Computed values

At the PBE level, trigonal AlGaIn2N4 in P3m1 shows a unit-cell edge length a of 3.372 angstrom, a lattice parameter c of 11.05 angstrom, a theoretical density of 5.835 g/cm^3 and a mean nearest-neighbour distance of 2.014 angstrom.

According to rev-vdW-DF2, orthorhombic AlB2N3 in Cmcm has a unit-cell edge length a of 2.662 angstrom, a lattice parameter b of 14.41 angstrom, a lattice parameter c of 6.664 angstrom, a theoretical density of 2.355 g/cm^3 and a mean nearest-neighbour distance of 1.501 angstrom.

According to r2SCAN, trigonal AlIn2AsSb2 in P3m1 (+2% biaxial strain in the (0001) plane) has a unit-cell edge length a of 4.532 angstrom, a lattice parameter c of 10.77 angstrom, a theoretical density of 4.986 g/cm^3, a mean nearest-neighbour distance of 2.684 angstrom, a min. Al–1NN distance of 2.670 angstrom and a longest Al–X distance (X = first-shell neighbor) of 2.739 angstrom.

At the r2SCAN level, tetragonal BaO2 in I4/mmm shows a unit-cell edge length a of 3.810 angstrom, a lattice parameter c of 6.858 angstrom, a theoretical density of 5.648 g/cm^3, a mean nearest-neighbour distance of 1.883 angstrom and a shortest interatomic distance involving Ba of 2.689 angstrom. Experiment gives BaO2 (I4/mmm) a = 3.79 Å (C11) and a density of 5.43 g/cm³ (tetragonal).

At the PBE+D3(BJ) level, W3MoS8 in P-6m2 (+0.75% biaxial strain in the (0001) plane) shows a unit-cell edge length a of 3.176 angstrom, a lattice parameter c of 24.17 angstrom, a theoretical density of 7.109 g/cm^3, a mean nearest-neighbour distance of 2.410 angstrom, a min. Mo–1NN distance of 2.405 angstrom and a longest Mo–X distance (X = first-shell neighbor) of 2.405 angstrom.

At the r2SCAN level, rhombohedral In6O in R-3m shows a unit-cell edge length a of 8.340 angstrom, a lattice parameter c of 21.36 angstrom, a theoretical density of 5.459 g/cm^3 and a mean nearest-neighbour distance of 2.377 angstrom.

At the PBE level, trigonal Al2GaN3 in P-3m1 (-1.2% biaxial strain in the (0001) plane) shows a unit-cell edge length a of 2.893 angstrom, a lattice parameter c of 14.40 angstrom, a theoretical density of 5.270 g/cm^3, a mean nearest-neighbour distance of 2.050 angstrom, a min. N–1NN distance of 2.031 angstrom and a longest N–X distance (X = first-shell neighbor) of 2.098 angstrom.

According to PBE+U, tetragonal MnRb2CsF5 in P4/mbm has a unit-cell edge length a of 7.665 angstrom and a lattice parameter c of 6.732 angstrom.

At the PBE level, hexagonal Ru2Si in P6_3/mmc (at 3 GPa) shows a unit-cell edge length a of 4.173 angstrom, a lattice parameter c of 5.288 angstrom, a theoretical density of 9.588 g/cm^3, a mean nearest-neighbour distance of 2.488 angstrom and a mean first-shell distance at the Ru site of 2.676 angstrom. Experimentally, Ru2Si (orthorhombic, Pnma) at ambient pressure has a density of 9.75 g/cm³.

At the PBE level, 211 MAX phase AlNb2C shows a unit-cell edge length a of 3.116 angstrom, a lattice parameter c of 13.93 angstrom, a theoretical density of 6.371 g/cm^3, a mean nearest-neighbour distance of 2.358 angstrom, a min. Al–1NN distance of 2.876 angstrom and a longest Al–X distance (X = first-shell neighbor) of 3.116 angstrom. Experiment gives it a = 3.107, c = 13.888 Å (X-ray diffraction) and a density of 6.34 g/cm³ (polycrystal).

According to rev-vdW-DF2, 1T-TaSe2 has a unit-cell edge length a of 3.469 angstrom, a lattice parameter c of 6.272 angstrom, a theoretical density of 8.609 g/cm^3, a mean nearest-neighbour distance of 2.606 angstrom, a min. Ta–1NN distance of 2.606 angstrom and a longest Ta–X distance (X = first-shell neighbor) of 2.606 angstrom. In the lab, it shows a = 3.47, c = 6.256 Å (3 K, neutron powder diffraction) and a density of 8.569 g/cm³ (1T).

At the PBE level, monoclinic Ta3Ge2Si4 in C2 shows a unit-cell edge length a of 4.875 angstrom, a lattice parameter b of 8.442 angstrom, a lattice parameter c of 6.664 angstrom, a theoretical density of 9.694 g/cm^3, a mean nearest-neighbour distance of 2.598 angstrom and a lattice parameter β (conventional cell) of 90.10 °.